{"formula": "Cu3O2", "sg": "R-3m", "xc": "PBEsol", "net magnetization [μB per atom]": 0.1}
{"formula": "C7H5IO2", "sg": "P21", "measured": "volume 11.98 Å³/atom (153 K, diffraction)", "xc": "rVV10", "atomic volume [Å³/atom]": 12}
{"formula": "Hg3S2Se", "sg": "P63mc", "case": "2 GPa", "xc": "HSE06", "theoretical Eg (direct) [eV]": 0.165}
{"formula": "In4Ga2AlAs7", "sg": "C2", "case": "+0.8% biaxial strain in the (001) plane", "xc": "r2SCAN", "theoretical bandgap [eV]": 0.5}
{"formula": "As3Se3O", "sg": "P63/m", "xc": "PBEsol", "ΔEf [eV atom⁻¹]": -0.2}
{"formula": "TaZrSTe3", "sg": "P3m1", "case": "-1.5% biaxial strain parallel to (0001)", "xc": "rVV10", "atomic volume [Å³/atom]": 27}
{"formula": "Ga6N3As2Sb", "sg": "Cm", "xc": "r2SCAN", "theoretical bandgap [eV]": 0.0}
{"formula": "SnCdO2", "sg": "Pmm2", "xc": "r2SCAN", "theoretical bandgap [eV]": 0.8}
{"formula": "Al5CoRu5Nb", "sg": "I-4m2", "xc": "PBEsol", "bulk modulus [GPa]": 222}
{"formula": "indium disilicate (In2Si2O7)", "sg": "C2/m", "case": "3 GPa", "xc": "vdW-DF-cx", "CBM effective mass [m_0]": 0.35}
{"formula": "Pt3Rh2", "sg": "R-3m", "xc": "PET-OMat-S (machine-learned potential)", "bulk modulus [GPa]": 239}
{"formula": "Na2H4InO4F", "sg": "P4/nmm", "xc": "HSE06", "CBM effective mass [m_0]": 0.54}
{"formula": "Cr2Nb2TaN5", "sg": "Imm2", "case": "10 GPa", "xc": "r²SCAN+rVV10", "D(E) averaged from about 0.2 eV below to about 0.2 eV above EF [states/eV per atom]": 0.391, "spin polarisation in the vicinity of the Fermi level [%]": 0.43, "maximum atom-resolved spin moment [μ_B]": 2.489}
{"formula": "Ru3NbTa2", "sg": "P4/mmm", "case": "10 GPa", "xc": "r2SCAN", "atomic volume [Å³/atom]": 15}
{"formula": "MoHf2SiC4", "sg": "P3m1", "case": "ordered, space group P3m1, 30% unlike pairs", "xc": "SOGGA11", "remark": "doubtful: it includes the strain energy of another functional's geometry", "energy measured from that of the P3m1 ordering with an unlike-pair fraction of 40% [meV atom⁻¹]": 7.160}
{"formula": "C4H12Pb", "sg": "Pnma", "xc": "r²SCAN+rVV10", "theoretical Eg (direct) [eV]": 4.459}